{"compound": "ReCs2F2I4", "space_group": "I4/mmm", "method": "PET-OMat-S (machine-learned potential)", "volume [Å³ per atom]": 42.0}
{"compound": "ordered Sn0.5Si0.5O2", "space_group": "F-43m", "method": "QSGW", "theoretical band gap [eV]": 8.21}
{"compound": "CdCaBaP2", "space_group": "Cmc21", "method": "DFT-r2SCAN", "volume [Å³ per atom]": 26.7}
{"compound": "CuNi4Pt3", "space_group": "I4/mmm", "system": "at 5 GPa", "method": "DFT-PBEsol", "volume [Å³ per atom]": 12.1}
{"compound": "In6CuNi2Pd", "space_group": "Pm", "method": "DFT-r2SCAN", "density [g/cm³]": 8.710, "mean distance to the nearest neighbour [Å]": 2.675, "lattice constant a [Å]": 5.389, "lattice constant b [Å]": 4.465, "lattice constant c [Å]": 7.735, "β of the conventional cell [°]": 90.24}
{"compound": "K2Sb2SSe3", "space_group": "P1", "system": "at 6 GPa", "method": "DFT-HSE06", "mean electron effective mass [electron masses]": 0.30}
{"compound": "Nb2WS4Se2", "space_group": "P3m1", "system": "+1.5% biaxial strain in the (0001) plane", "method": "r2SCAN+D3(BJ)", "strain normal to the (0001) plane [%]": -0.463}
{"compound": "HP1-SiS2", "system": "-3.6% uniaxial strain along [001], other dimensions held", "method": "rev-vdW-DF2", "mean electron effective mass [electron masses]": 0.55}
{"compound": "In3ZnAsTe4", "space_group": "P1", "system": "P1 order with 44% unlike pairs", "method": "DFT-HSE06", "energy relative to the P1 order with 50% unlike pairs [meV/atom]": 3.921}
{"compound": "SnZnSe2", "space_group": "P3m1", "method": "rev-vdW-DF2", "remark": "doubtful: the gap is so narrow that the bands may be inverted", "mean electron effective mass [electron masses]": 0.07}
{"compound": "MgTaRuPt", "space_group": "F-43m", "method": "MACE-MPA-0 (machine-learned potential)", "remark": "without LO-TO splitting", "highest zone-center phonon frequency [cm⁻¹]": 310}
{"compound": "fluorite TiO2", "space_group": "Fm-3m", "method": "vdW-DF2", "bulk modulus [GPa]": 227, "measured": "TiO2 (P42/mnm): bulk modulus = 213 GPa (Hill average of measured elastic constants)"}